GeSiC$_2$ [P3m1, #156] / DFT-PBE / volume per atom 11.4 A^3/atom
InGaPAs (010) [Cm, #8], 6.2-Å-thick slab / DFT-PBE / ionization potential 5.09 eV
Ta$_6$AuSb [Pm$\bar{3}$, #200] / AM05 (remark: doubtful) / density of states within about 0.4 eV of the Fermi energy 1.075 states/eV per atom
cubic BaCl$_2$, K substituting for Ba (KBa), doped with 12.5% potassium / rVV10 (remark: doubtful) / net spin magnetic moment per cell 0.329 μ_B / largest single-site spin moment (m$_{max}$) 0.022 μ_B
Sn$_5$Ge$_4$Si [Cm, #8], Sb substituting for Sn (SbSn) (site 3 of 5), on 1 of 15 sublattice sites / DFT-PBEsol / density of states within about 0.4 eV of the Fermi energy 0.151 states/eV per atom
TaNbMo2O8 [P-1] / PET-OMat-S (machine-learned potential) / B$_0$ 219 GPa
YSc$_2$AlN$_4$ [P2/m, #10] / DFT-PBEsol / θ$_D$ from the mean sound velocity 786.9 K
A15 Mo3Ga [Pm-3n], Li substituting for Ga, 1 in 8 / PET-MAD-S 1.6 (machine-learned potential) / ΔE$_{sub}$ 1.74 eV
Ti$_3$C$_2$Si [P6$_3$/mmc, #194] / DFT-PBE / density of states within about 0.4 eV of the Fermi energy 0.309 states/eV per atom
Be [P6$_3$/mmc, #194] / DFT-PBEsol / density of states within about 0.4 eV of the Fermi energy 0.066 states/eV per atom / isotropically averaged Drude plasma energy 5.662 eV / ω$_p$ (basal plane) 6.058 eV / Drude ħω_p (c-axis component) 4.772 eV / ρ$_{0λ}$ averaged over transport directions 19.44 10⁻¹⁶ Ω m² / bulk resistivity × MFP, basal plane 17.45 10⁻¹⁶ Ω m²
CrNbSe$_3$S, 2D sheet / HSEsol (remark: doubtful: this k-mesh is coarse for a metal) / workfunction 5.42 eV
GeAsSe, In substituting for Ge (InGe) (site 2 of 2) in a sheet, on 1 of 8 sublattice sites / DFT (LDA) / electron affinity χ 5.75 eV
BaSrHfPbO$_6$ [Pmmm, #47] / MACE-MPA-0 (machine-learned potential) (remark: doubtful: the cell and its end members may not have kept one structure) / formation energy referenced to the P4/mmm phases of Ba$_2$HfPbO$_6$ and Sr$_2$HfPbO$_6$ 0.463 meV atom⁻¹
wurtzite AlAs [P63mc], (11-20) surface, 10.0 Å film / HSE06@PBE / electron affinity χ 3.65 eV; vs measured: AlAs (F-43m): electron affinity = 3.5 eV (approximate value)
Cd$_3$S$_2$Se (100) [Imm2, #44], 8.4-Å-thick slab / DFT (r2SCAN) / γ$_{surf}$ 0.41 J/m2
Bi2InSbTe3Se3, neutral Sb-on-Bi antisite (next to 4 Se and 2 Te) in a sheet, 20-atom cell / HSE06@PBE / calculated largest spacing between adjacent energy levels near the Fermi level 1.094 eV / calculated occupied-unoccupied gap 1.094 eV
CdTiCl$_6$, 2D sheet / DFT-PBE / electron affinity χ 5.83 eV
Na$_2$Au$_2$TeSe (010) [Amm2, #38], 7.0-Å-thick slab / MACE-MPA-0 (machine-learned potential) (remark: doubtful) / γ$_{surf}$ 0.22 J/m2
VMo3S8 [Pm] / r2SCAN+rVV10+SOC / density of states within about 0.4 eV of the Fermi energy 0.407 states/eV per atom
GaAlNP [P3m1] / DFT-PBEsol / heat of formation -0.41 eV atom⁻¹
BeHg$_2$Zn (001) [P2$_1$, #4], 6.3-Å-thick slab / PBE+D3(BJ) / workfunction 4.21 eV
HfTiCO [R3m, #160], Sn substituting for Ti (SnTi), on 1 of 7 sublattice sites / DFT-PBE (remark: doubtful: it includes the strain energy of another functional's geometry) / ΔE$_{sub}$ 4.61 eV
3R-TaS$_2$ [R3m, #160], 2D sheet, layer count 2 / DFT (LDA) / workfunction 6.20 eV; vs measured: TaS2 (P63/mmc): work function = 5.6 eV
Bi$_4$Sb$_2$Se$_6$Te$_3$, 2D sheet / PBE+D3 / ionization potential 5.69 eV
In$_3$GaAl$_2$P$_6$ [P$\bar{4}$m2, #115], neutral P monovacancy (VP) (site 3 of 3), simulation box of 24 atoms / r2SCAN+D3(BJ) (remark: doubtful) / net spin magnetic moment per cell 0.158 μ_B / largest single-site spin moment (m$_{max}$) 0.014 μ_B
WNbSi$_4$ [I4$_1$/amd, #141] / DFT-PBEsol / density of states within about 0.4 eV of the Fermi energy 0.270 states/eV per atom
In$_2$Al$_2$N$_3$P [Cm, #8], S substituting for N (SN) (next to 2 Al), on 1 of 12 sublattice sites / DFT (r2SCAN) / calculated occupied-unoccupied gap 0.000 eV
trigonal Te [P3$_2$21, #154] / DFT-PBE / calculated largest spacing between adjacent energy levels near the Fermi level 0.426 eV / calculated occupied-unoccupied gap 0.426 eV; vs measured: band gap = 0.32 eV (300 K, direct)
MgZnSi$_2$O$_6$ [R3, #146] / MACE-MPA-0 (machine-learned potential) / B$_0$ 178 GPa
SnSiO$_4$ [P$\bar{4}$2$_1$m, #113], neutral Sn-on-Si antisite (SnSi), simulation box of 24 atoms / PBE0@PBE / calculated largest spacing between adjacent energy levels near the Fermi level 5.015 eV / calculated occupied-unoccupied gap 5.015 eV
HfZrTiGeO$_8$ [P222, #16] / PBEsol+U / volume per atom 10.3 A^3/atom
CoSBr [Pmmn, #59] / WC (remark: doubtful: it includes the strain energy of another functional's geometry) / heat of formation -0.57 eV atom⁻¹